Computed values

When La substituting for Hf (site 1 of 2) in Hf4TaSe10 (P-1) (1 in 8) is calculated with r2SCAN+SOC, the density of states within about 0.4 eV of the Fermi energy is 0.220 states/eV per atom.

When a 2D sheet of CoFeTe4 (P2/m, no. 10) (1L) is calculated with r2SCAN+rVV10, the E_form is 0.02 eV/atom.

When Pt2SrGe (P63/mmc, no. 194) is calculated with MACE-MPA-0 (machine-learned potential), the softest optical mode frequency at q = 0 (negative if unstable) is 34.09 cm⁻¹.

When a (010)-oriented surface of GaMg2Ca3 (Cmmm, no. 65) (16.1 Å thick layer) is calculated with PET-OMat-S (machine-learned potential), the γ_surf is 0.54 J/m2.

When a (100)-oriented surface of AlCu5Co (I4mm, no. 107) (6.5 Å thick layer) is calculated with r2SCAN meta-GGA, the net spin moment is 0.29 μB per atom.

When a 2D sheet of ZnPbSeTe (P3m1, no. 156) (1L) is calculated with HSE06+BSE, the binding energy Eb of the lowest-energy direct exciton is 0.458 eV and the first bright exciton energy EX is 1.499 eV.

When GaFe3 (I4/mmm, no. 139) is calculated with DFT (PBEsol), the net spin moment is 1.47 μB per atom.

When CdTe (P63mc) is measured, the band gap is 1.47 eV (film, UV-Vis absorption). When Ge substituting for Te in wurtzite CdTe (P63mc) (5.56% Ge) is calculated with WC, the calculated maximum bandgap in the neighbourhood of the Fermi energy is 0.320 eV and the calculated E_gap (HOMO-LUMO) is 0.000 eV.

We ran N12 on a Lu_La center in RuLa2BaO6 (R-3, no. 148) (on 1 of 8 sublattice sites) and found that its calculated maximum bandgap in the neighbourhood of the Fermi energy is 1.522 eV and its calculated E_gap (HOMO-LUMO) is 0.200 eV.

We ran r2SCAN meta-GGA on a neutral V interstitial in Mn2VPO7 (Cm) (33-atom cell) and found that its total spin moment per cell is 35 Bohr magnetons and its maximum site-projected spin moment is 4.296 Bohr magnetons.

When a neutral S vacancy (site 1 of 4) in Hf3PtS4Se4 (Cm) (24-atom cell, from the pure elements) is calculated with PET-OMAD-S+D3(BJ) (machine-learned potential), the energy of formation is 2.32 eV.

When a Zn_As center in Pb3Zr5As (P63/mcm, no. 193) (on 1 of 4 sublattice sites) is calculated with r2SCAN meta-GGA, the energy of substitution is 1.46 eV.

When a neutral Fe vacancy (site 1 of 2) in LuFe2 (P63/mmc) (36-atom cell) is calculated with DFT (PBEsol), the density of states within about 0.4 eV of the Fermi energy is 1.074 states/eV per atom, the DOS spin polarization near EF is -8.48 %, the total spin moment per cell is 30.62 Bohr magnetons and the maximum site-projected spin moment is 1.734 Bohr magnetons.

We ran r2SCAN meta-GGA on V2Ga2O7 (C2/m, no. 12) and found that its E_form is -2.32 eV/atom.

We ran r2SCAN meta-GGA on a neutral Zr vacancy in ZrTi4N2 (R-3m) (28-atom cell) (remark: doubtful: the cell, or its vacuum, may be too small for this result) and found that its average outward relaxation of the first-neighbor shell around the defect is -0.016 Å and its max. displacement of host atoms is 1.446 Å.

We ran r2SCAN meta-GGA on a (010)-oriented surface of Si5CGe4 (Cm, no. 8) (3.7 Å thick layer) (remark: doubtful: it includes the strain energy of another functional's geometry) and found that its γ_surf is 0.99 J/m2.

When the (10-10) surface of Ti3TaSn2 (P-3m1) (16.1 Å film) is calculated with r2SCAN+SOC, the work function Φ is 4.22 eV.

When Bi2Sb2STe5 (Cm, no. 8) is calculated with r2SCAN+D3(BJ), the hole effective mass (harmonic mean over directions) is 0.164 m₀.

We ran AM05 on SnCo2Fe2Cu2Ge3 (Pmm2, no. 25) and found that its net spin moment is 0.13 μB per atom.

In the lab, In2Ba2O5 (Ima2) shows an optical gap of 2.94 eV (at an unstated temperature, by diffuse reflectance spectroscopy, on a polycrystal). When a Pb_In center in In2Ba2O5 (C2/m, no. 12) (on 1 of 8 sublattice sites) is calculated with DFT (PBEsol) (remark: doubtful: the moment doesn't fit the electron count, so bands are partly filled on this k-mesh), the calculated maximum bandgap in the neighbourhood of the Fermi energy is 0.868 eV and the calculated E_gap (HOMO-LUMO) is 0.000 eV.

When Sn substituting for Nb in KNbO3 (Amm2) (1 in 8) is calculated with r2SCAN meta-GGA, the cell parameter a is 3.996 Å, the lattice parameter b is 5.700 Å, the lattice constant c is 5.711 Å, the ⟨d⟩ from the doped site to its 6 NNs is 2.071 Å and the relative change in volume per atom is -0.035 %.

When Ga4RhRu5Mn2 (Cm, no. 8) is calculated with DFT (PBEsol) (remark: not the ground state), the density of states within about 0.4 eV of the Fermi energy is 0.608 states/eV per atom, the DOS spin polarization near EF is 23.28 %, the maximum site-projected spin moment is 2.766 Bohr magnetons and the mixing energy relative to MnRh3Ga2 and MnRu3Ga2 in the Cmmm structure is -6.874 meV/atom.

When a neutral O_i center in AuNaO2 (Cmcm, no. 63) (48-atom cell, μi = μi(pure element)) is calculated with vdW-DF2 (remark: doubtful: it includes the strain energy of another functional's geometry), the energy of formation is 1.16 eV.

We ran HISS on PbLi2F6 (P-31m, no. 162) and found that its calculated band gap is 6.31 eV.

We ran DFT (PBEsol) on a Ni_Pt center in Ga2Zn2Pt2Mg (R-3m, no. 166) (on 1 of 8 sublattice sites) and found that its density of states within about 0.4 eV of the Fermi energy is 0.271 states/eV per atom.

When the (010) surface of RbCl2F (Cm) (9.2 Å film) is calculated with r2SCAN meta-GGA, the conduction band minimum below the vacuum level is 3.48 eV.

We ran DFT (PBEsol) on Zn4Au3Mg (C2/m, no. 12) and found that its density of states within about 0.2 eV of the Fermi energy is 0.228 states/eV per atom.

We ran r2SCAN meta-GGA on hexagonal perovskite CoRbCl3 and found that its atomic volume is 25.4 Å3/atom.

We ran HSE06 hybrid DFT on a (100)-oriented surface of Co2Fe8Si (C2/m, no. 12) (6.9 Å thick layer) and found that its work function Φ is 4.24 eV.

When a (10-10)-oriented surface of Sn3Mg6Sr2 (P-62m, no. 189) (7.5 Å thick layer) is calculated with vdW-DF2, the work function Φ is 3.71 eV.

When ordered InAs0.8Sb0.2 (Imm2, no. 44) is calculated with OFR2, the calculated band gap is 0.00 eV.

We ran optB88-vdW on Ag3Hf (P4/nmm, no. 129) (remark: doubtful: it includes the strain energy of another functional's geometry) and found that its E_form is -0.04 eV/atom.